Computed values

DFT (r2SCAN) predicts that tetragonal Ag6Pd5Sb (space group No. 123) has a bulk modulus of 131 GPa.
DFT (r2SCAN) predicts that trigonal Co7GaLu4 (space group No. 164) has a bulk modulus of 115 GPa.
DFT (r2SCAN) predicts that Na3Ga3W2O12 (space group Ia-3d) has a bulk modulus of 108 GPa.
DFT (PBEsol) gives monoclinic CdHgInO14Ta3Tl2 (space group No. 15) a bulk modulus of 151 GPa.
r²SCAN+rVV10 gives monoclinic P28S5 (space group No. 7) a bulk modulus of 28 GPa.
DFT (r2SCAN) gives orthorhombic CsNbO6Te (space group No. 74) a bulk modulus of 128 GPa.
DFT (r2SCAN) predicts that lanarkite-type dilead molybdate has a bulk modulus of 35 GPa.
r²SCAN+rVV10 gives SrNb2Se4 (space group P21/m) a bulk modulus of 68 GPa.
DFT (r2SCAN) gives monoclinic AlO6TaYb2 (space group No. 14) a bulk modulus of 202 GPa.
r²SCAN+rVV10 predicts that rhombohedral Sb8Te9 (space group No. 166) has a bulk modulus of 33 GPa.
DFT (r2SCAN) predicts that BaLaScOsSiO3 (space group P4/nmm) has a bulk modulus of 127 GPa.
r²SCAN+rVV10 gives monoclinic BeCsRbSiTe4 (space group No. 5) a bulk modulus of 15 GPa.
DFT (r2SCAN) gives monoclinic BaPbS2 (space group No. 14) a bulk modulus of 31 GPa.
DFT (r2SCAN) gives triclinic BaGeMg3N4 (space group No. 2) a bulk modulus of 118 GPa.
DFT (r2SCAN) gives LaNiO3 (space group P63/mmc) a bulk modulus of 184 GPa. In experiments on LaNiO3 (R-3c), the bulk modulus is 188 GPa (powder, room-temperature measurement).
r²SCAN+rVV10 gives cubic Cd3GeNi2 (space group No. 227) a bulk modulus of 122 GPa.
r²SCAN+rVV10 gives hexagonal Ni3Te (space group No. 194) a bulk modulus of 168 GPa.
r²SCAN+rVV10 predicts that tetragonal Bi17CaIrMg18Na17 (space group No. 99) has a bulk modulus of 29 GPa.
r²SCAN+rVV10 predicts that tetragonal Ga5V2 (space group No. 127) has a bulk modulus of 111 GPa.
r²SCAN+rVV10 predicts that rhombohedral Cd3O14Ta3TiTl (space group No. 166) has a bulk modulus of 180 GPa.
r²SCAN+rVV10 predicts that rhombohedral Th3N4 (thorium(IV) nitride) (space group No. 166) has a bulk modulus of 159 GPa.
DFT (r2SCAN) predicts that rhombohedral RhSeY2 (space group No. 166) has a bulk modulus of 79 GPa.
DFT (r2SCAN) predicts that triclinic AsBiO5Si (space group No. 2) has a bulk modulus of 16 GPa.
DFT (r2SCAN) predicts that rhombohedral Os10Sc5Ta3Zr2 (space group No. 160) has a bulk modulus of 229 GPa.
r²SCAN+rVV10 gives Hf2O2SeS (space group P4mm) a bulk modulus of 172 GPa.
DFT (r2SCAN) gives tetragonal Ba5CsKNb8O26 (space group No. 123) a bulk modulus of 64 GPa.
DFT (r2SCAN) predicts that cubic In12IrLa4 (space group No. 229) has a bulk modulus of 64 GPa.
DFT (r2SCAN) predicts that rhombohedral CN3Ti5 (space group No. 160) has a bulk modulus of 231 GPa.
DFT (r2SCAN) predicts that tetragonal CdMgSe4Zn2 (space group No. 82) has a bulk modulus of 57 GPa.
DFT-LDA gives triclinic C8Hf15MgN8 (space group No. 1) a bulk modulus of 270 GPa.
DFT (r2SCAN) predicts that Ni3CuO (space group Pm-3m) has a bulk modulus of 176 GPa.
r²SCAN+rVV10 predicts that monoclinic Bi3Lu5S12 (space group No. 6) has a bulk modulus of 63 GPa.